{"formula": "V2TiO4", "sg": "C2/m", "xc": "hybrid DFT (HSE06)", "calculated smallest direct band-gap energy Eg,dir [eV]": 1.26}
{"formula": "mullite-type Al4Bi2O9", "xc": "hybrid DFT (HSE06)", "calculated smallest direct band-gap energy Eg,dir [eV]": 4.10, "calculated SOC-corrected band gap [eV]": 3.92}
{"formula": "CuNbO3", "sg": "C2/m", "xc": "r²SCANh", "calculated smallest direct band-gap energy Eg,dir [eV]": 2.04, "calculated SOC-corrected band gap [eV]": 1.99, "density [g cm⁻³]": 4.96, "lab value": "smallest direct gap = 2.09 eV (powder, diffuse reflectance), band gap = 2.0 eV (approximate value)"}
{"formula": "ZrCaSi2O7", "sg": "C2", "xc": "hybrid DFT (HSE06)", "calculated smallest direct band-gap energy Eg,dir [eV]": 6.64}
{"formula": "Na2Al2(PO4)2(SO4)", "sg": "Cc", "xc": "hybrid DFT (HSE06)", "calculated smallest direct band-gap energy Eg,dir [eV]": 7.30}
{"formula": "paraelectric NbLiO3", "sg": "R-3c", "xc": "B3LYP", "calculated smallest direct band-gap energy Eg,dir [eV]": 4.35, "calculated SOC-corrected band gap [eV]": 4.23, "density [g cm⁻³]": 4.57, "energy above the lowest-energy combination of other phases [meV atom⁻¹]": 29, "lab value": "NbLiO3 (R3c): smallest direct gap = 3.9 eV (single crystal, 298 K, direct transition), band gap = 3.76 eV (powder, diffuse reflectance), density = 4644 kg/m³, or 4.644 g/cm³ (single crystal, 277 K)"}
{"formula": "CdGeN2", "sg": "Pna21", "xc": "hybrid DFT (HSE06)", "calculated smallest direct band-gap energy Eg,dir [eV]": 2.26, "calculated SOC-corrected band gap [eV]": 2.26}
{"formula": "spinel CdAl2O4", "sg": "Fd-3m", "xc": "hybrid DFT (HSE06)", "calculated smallest direct band-gap energy Eg,dir [eV]": 4.48}
{"formula": "Au2(SeO3)2(SeO4)", "sg": "Cmc21", "xc": "HSE06+D3", "calculated smallest direct band-gap energy Eg,dir [eV]": 2.89, "calculated SOC-corrected band gap [eV]": 2.84, "density [g cm⁻³]": 5.98, "energy above the lowest-energy combination of other phases [meV atom⁻¹]": 24}
{"formula": "SnCdGeAsP", "sg": "P1", "xc": "hybrid DFT (HSE06)", "calculated smallest direct band-gap energy Eg,dir [eV]": 0.86}
{"formula": "AlSiTe", "sg": "R-3m", "xc": "hybrid DFT (HSE06)", "calculated smallest direct band-gap energy Eg,dir [eV]": 1.98, "calculated SOC-corrected band gap [eV]": 1.61}
{"formula": "Pt2Ac5O12", "sg": "C2/m", "xc": "hybrid DFT (HSE06)", "calculated smallest direct band-gap energy Eg,dir [eV]": 0.62}
{"formula": "ZnBaCl4", "sg": "Pbcn", "xc": "hybrid DFT (HSE06)", "calculated smallest direct band-gap energy Eg,dir [eV]": 6.25, "calculated SOC-corrected band gap [eV]": 6.23}
{"formula": "Zr3Ni3Sb4", "sg": "I-43d", "xc": "hybrid DFT (HSE06)", "calculated smallest direct band-gap energy Eg,dir [eV]": 0.88}
{"formula": "Ga4SrO7", "sg": "C2/c", "xc": "hybrid DFT (HSE06)", "calculated smallest direct band-gap energy Eg,dir [eV]": 4.35, "density [g cm⁻³]": 4.63, "energy above the lowest-energy combination of other phases [meV atom⁻¹]": -17}
{"formula": "Ca2BN2F", "sg": "Pnma", "xc": "hybrid DFT (HSE06)", "calculated smallest direct band-gap energy Eg,dir [eV]": 4.13}